Calculated properties

Calculations on A15 Nb<sub>3</sub>Sb (under biaxial strain of +1.2% in the (110) plane) with PBEsol yield an e-ph coupling constant of 0.310 and a mean free path l<sub>e</sub> of conduction electrons at 300 K of 5.642 nm. As measured, unstrained Nb3Sb (Pm-3n) has an electron–phonon coupling constant of 0.3 (polycrystal, by McMillan's formula, McMillan equation).

Calculations on NbAl (Cmcm, orthorhombic) with PBEsol yield an e-ph coupling constant of 0.275 and a mean free path l<sub>e</sub> of conduction electrons at 300 K of 9.923 nm.

With PBEsol, we obtain for PtPd<sub>2</sub>Ga (Fmmm, orthorhombic) an e-ph coupling constant of 0.471 and a mean free path l<sub>e</sub> of conduction electrons at 300 K of 7.537 nm.

Calculations on Zr<sub>2</sub>W<sub>2</sub>C<sub>3</sub> (Imm2, orthorhombic) (cell parameters taken from Ti<sub>2</sub>W<sub>2</sub>C<sub>3</sub>) with PBEsol yield an e-ph coupling constant of 0.495 and a mean free path l<sub>e</sub> of conduction electrons at 300 K of 4.849 nm.

Calculations on Y<sub>2</sub>ZnAl (Fm-3m, cubic) with PBEsol yield an e-ph coupling constant of 0.259 and a mean free path l<sub>e</sub> of conduction electrons at 300 K of 6.380 nm.

With r2SCAN, we obtain for ScHfIrAg (F-43m, cubic) an e-ph coupling constant of 0.730 and a mean free path l<sub>e</sub> of conduction electrons at 300 K of 2.807 nm.

Calculations on VZn<sub>3</sub> (Pm-3m, cubic) with PBEsol yield an e-ph coupling constant of 0.133 and a mean free path l<sub>e</sub> of conduction electrons at 300 K of 13.48 nm.

Calculations on LuAlSi (Cmcm, orthorhombic) with PBEsol yield an e-ph coupling constant of 0.270 and a mean free path l<sub>e</sub> of conduction electrons at 300 K of 13.05 nm.

With PBEsol, we obtain for LaGaZn (C2/m, monoclinic) (cell parameters taken from LaGaAl) an e-ph coupling constant of 0.836 and a mean free path l<sub>e</sub> of conduction electrons at 300 K of 2.457 nm.

With r2SCAN, we obtain for MgTiAuCu (F-43m) (on the lattice of MgTiAuAg) an e-ph coupling constant of 0.521 and a mean free path l<sub>e</sub> of conduction electrons at 300 K of 3.422 nm.

Calculations on TiHf<sub>2</sub>NbC<sub>4</sub> (Pmm2, orthorhombic) (cell parameters taken from TiTa<sub>2</sub>NbC<sub>4</sub>) with r2SCAN yield an e-ph coupling constant of 0.397 and a mean free path l<sub>e</sub> of conduction electrons at 300 K of 9.914 nm.

Calculations on TaHfV<sub>2</sub>N<sub>4</sub> (Pmm2, orthorhombic) with r2SCAN yield an e-ph coupling constant of 0.409 and a mean free path l<sub>e</sub> of conduction electrons at 300 K of 3.119 nm.

Calculations on Ti2NbAl5 (Pmmm) with r2SCAN yield an e-ph coupling constant of 0.229 and a mean free path l<sub>e</sub> of conduction electrons at 300 K of 11.87 nm.

With r2SCAN, we obtain for MgIrPtZn (F-43m, cubic) an e-ph coupling constant of 0.128 and a mean free path l<sub>e</sub> of conduction electrons at 300 K of 33.62 nm.

With r2SCAN, we obtain for VW3N4 (Amm2) (on the lattice of TaW3N4) an e-ph coupling constant of 1.137 and a mean free path l<sub>e</sub> of conduction electrons at 300 K of 2.350 nm.

Calculations on VWCN (Pmn2<sub>1</sub>, orthorhombic) with PBEsol (remark: doubtful) yield an e-ph coupling constant of 0.097 and a mean free path l<sub>e</sub> of conduction electrons at 300 K of 24.57 nm.

Calculations on MgYPdCu (F-43m, cubic) with r2SCAN yield an e-ph coupling constant of 0.804 and a mean free path l<sub>e</sub> of conduction electrons at 300 K of 4.241 nm.

With PBEsol, we obtain for B19 VPt (Pmma, orthorhombic) an e-ph coupling constant of 0.457 and a mean free path l<sub>e</sub> of conduction electrons at 300 K of 5.049 nm.

With PBEsol, we obtain for L12 titanium trialuminide (Pm-3m, cubic) an e-ph coupling constant of 0.331 and a mean free path l<sub>e</sub> of conduction electrons at 300 K of 9.052 nm.

With r2SCAN, we obtain for Co<sub>2</sub>Al<sub>5</sub> (C2/m, monoclinic) an e-ph coupling constant of 0.282 and a mean free path l<sub>e</sub> of conduction electrons at 300 K of 8.665 nm.

Calculations on La3Zn2Si (Cmmm) (on the lattice of La3Zn2Ga) with r2SCAN yield an e-ph coupling constant of 1.057 and a mean free path l<sub>e</sub> of conduction electrons at 300 K of 2.117 nm.

With PBEsol, we obtain for LaOs<sub>2</sub>B<sub>2</sub> (Fddd, orthorhombic) an e-ph coupling constant of 0.328 and a mean free path l<sub>e</sub> of conduction electrons at 300 K of 6.427 nm.

With r2SCAN, we obtain for TaCu (Cmmm) (on the lattice of TaAl) an e-ph coupling constant of 0.864 and a mean free path l<sub>e</sub> of conduction electrons at 300 K of 3.232 nm.

With PBEsol, we obtain for TiNiSi2 (Pmn21) an e-ph coupling constant of 0.259 and a mean free path l<sub>e</sub> of conduction electrons at 300 K of 6.114 nm.